crystal, space group, system, method, calculated band gap E_g [eV], experimental value
CuAu-type CuInSe2, -, -, rSCAN, 0.0, "CuInSe2 (chalcopyrite, I-42d): band gap = 1.04 eV (single crystal, 300 K, spectroscopic ellipsometry)"
Pt2In2Sn, P-3m1, -, DFT (r2SCAN), 0.0, -
orthorhombic Bi2Se3, Pnma, -, DD-r2SCANH, 1.5, "Bi2Se3 (tetradymite, R-3m): band gap = 0.27 eV (298 K)"
ScPdSn, P63mc, -, hybrid DFT (HSE06), 0.0, -
MgZn2O3, I4/mmm, -0.8% biaxial strain in the (001) plane, B1WC, 3.1, "MgZn2O3 (alloy, P63mc): band gap = 3.99 eV (film, optical transmission)"
Cs4Hg2PAs, P-6m2, -, hybrid DFT (HSE06), 0.0, -
ScGaAlN3, Imm2, under 7.5 GPa pressure, DD-r2SCANH, 3.2, -
TaZrMoP3, R3, -, TM, 0.0, -